Computed values

## GdCuGe in P6$_3$/mmc, no. 194, (11-20) face, d$_{slab}$ = 8.4 Å
HSE06 hybrid DFT results
theoretical band gap: 0.00 eV

## Rb$_2$KRhCl$_6$ in P-3m1, no. 164, (10-10) face, d$_{slab}$ = 12.1 Å
HSE06 hybrid DFT results
theoretical band gap: 3.68 eV

## MgAgCu$_2$ in I4/mmm, no. 139, (100) face, d$_{slab}$ = 5.8 Å
SCAN+rVV10 results
theoretical band gap: 0.00 eV

## TaNbW2 in P4/mmm
PBEsol+DMFT results
theoretical band gap: 0.00 eV

## Lu4In2C3At6 in C2/m
HSE06+D3(BJ) results
theoretical band gap: 0.84 eV

## 4H hexagonal Ag, (10-11) face, d$_{slab}$ = 4.2 Å
SCC-DFTB (tight binding) results
theoretical band gap: 0.00 eV
measured: bulk Ag (phase not stated): band gap = 0 eV (a metal, no gap)

## Nb$_2$RhCo$_2$ in P4/mbm, no. 127, (100) face, d$_{slab}$ = 10.1 Å
HSEsol results
theoretical band gap: 0.00 eV

## ordered Mg$_{0.5}$Zn$_{0.5}$O in P4/nmm, no. 129, (100) face, d$_{slab}$ = 9.0 Å
DFT-LDA results
theoretical band gap: 0.76 eV
measured: Mg0.5Zn0.5O (alloy, P63mc): band gap = 4.5 eV (film)

## ordered CrSeCl$_{0.5}$I$_{0.5}$ in Pmm2, no. 25
HSE06 hybrid DFT results
theoretical band gap: 0.97 eV

## TaMoRuCo$_5$ in Amm2, no. 38
r2SCAN meta-GGA results
theoretical band gap: 0.00 eV

## Sc$_3$Ga$_4$Ge$_2$ in P-62m, no. 189, (10-10) face, d$_{slab}$ = 17.8 Å
HSE12 results
theoretical band gap: 0.00 eV

## LaAlSe2 in Pmc21
HSE06 hybrid DFT results
theoretical band gap: 0.70 eV

## Pb$_4$CdTe$_5$ in C2/m, no. 12, (100) face, d$_{slab}$ = 7.7 Å
HISS results
theoretical band gap: 1.02 eV

## ordered MgTe$_{0.75}$S$_{0.25}$ in Cm, no. 8
evGW@r2SCAN results
theoretical band gap: 3.60 eV

## ordered Hf$_{0.5}$Zr$_{1.5}$S$_3$ in C2/m, no. 12, (010) face, d$_{slab}$ = 21.3 Å
HSE06 hybrid DFT results
theoretical band gap: 0.00 eV

## Pb$_3$Sn$_2$Se$_2$Te$_3$ in C2/m, no. 12
SCAN+rVV10 results
theoretical band gap: 0.22 eV

## ZrSe$_2$ in P6$_3$mc, no. 186, nanosheet, thickness of 2 layers
HSE12 results
theoretical band gap: 1.39 eV
measured: ZrSe2 (P-3m1): band gap = 1.1 eV (film, doped, 1 layer, 300 K, ARPES)

## SrSe$_2$ in C2/c, no. 15
HSEsol results
theoretical band gap: 1.42 eV

## Cr$_3$N in P6$_3$22, no. 182
HSE12s results
theoretical band gap: 0.00 eV

## HfNbPd in P4/nmm, no. 129, (100) face, d$_{slab}$ = 8.5 Å
r2SCAN meta-GGA results
theoretical band gap: 0.00 eV

## FeCo$_3$Ga$_2$ in P4/mmm, no. 123, (101) face, d$_{slab}$ = 5.4 Å
r2SCAN meta-GGA results
theoretical band gap: 0.00 eV

## Hf$_2$TiSe$_6$ in P-31m, no. 162, nanosheet, thickness of 4 layers
HSE06+D3 results
theoretical band gap: 0.74 eV

## WNbCr2C3 in Cm
HSEsol results
theoretical band gap: 0.00 eV

## EuZnCuGa2 in I212121
HSE06 hybrid DFT results
theoretical band gap: 0.00 eV